Calculated properties

BeSe (space group P-3m1) by optB86b-vdW (remark: without LO-TO splitting) => highest optical phonon frequency at Γ 501 cm⁻¹; vs experimental value: BeSe (F-43m): highest zone-centre phonon = 501 cm⁻¹ (film, Raman scattering)